First-principles data

## cubic LaPd3 [Pm-3m], on the lattice of ScPd3
PBEsol results
density of states within about 0.2 eV of the Fermi level: 0.208 states/eV per atom
mean Fermi velocity: 8.195 10⁵ m/s

## CaF2 [Fm-3m], +0.75% uniaxial strain along [110]
PET-OMAD-S (machine-learned potential) results
remark: without LO-TO splitting
top optical phonon: 317 cm⁻¹
experimental value: unstrained CaF2 (fluorite, Fm-3m): highest zone-centre phonon = 323 cm⁻¹ (single crystal, 300 K, Raman spectroscopy)

## cubic ScPb2SbO6 [Fm-3m]
PBE results
energy of formation: -1.8 eV per atom

## BaSrTi2O6 [Imm2], +2.4% uniaxial strain along [100], other dimensions held
PBE results
calculated band gap: 2.2 eV
experimental value: Ba0.5Sr0.5TiO3 (alloy, Pm-3m): optical gap = 3.2 eV (film, spin-coated at 8000 rpm on Si, annealed at 850 C, Tauc plot from reflectance)

## trigonal Au9Ag2NiIn3 [P3m1]
MACE-MPA-0 (machine-learned potential) results
remark: without LO-TO splitting
top optical phonon: 171 cm⁻¹

## ZrTiS2Se2, 2D form, +2% uniaxial strain along a shortest lattice vector, other dimensions held
GFN1-xTB (tight binding) results
calculated band gap: 0.2 eV

## cubic Si5Ge3 [P-43m], -2% biaxial strain in the (110) plane
Tersoff (force field) results
energy relative to the unstrained cell: 10.64 meV/atom
mean in-plane stress, positive in tension: -4.152 GPa

## tetragonal GeSi9 [I-4], -0.8% biaxial strain in the (001) plane
PBEsol results
volume: 20 Å³ per atom

## orthorhombic Mg2Hg3O5 [Imm2]
BLYP results
calculated smallest direct gap: 0.443 eV

## rhombohedral La2GeBr2 [R-3m]
rev-vdW-DF2 results
shear modulus (Hill average): 14.15 GPa
Young's modulus (Hill average): 35.73 GPa
elastic constant C11: 66.10 GPa
elastic constant C12: 18.74 GPa
elastic constant C13: 12.88 GPa

## rhombohedral Cr2AlGaO6 [R3]
PW91 results
remark: not the ground state; doubtful
mean electron mass: 1.29 electron masses

## tetragonal Ca2Cr2BO7 [P-421m]
PBE+U results
largest spin moment on one atom: 2.570 μB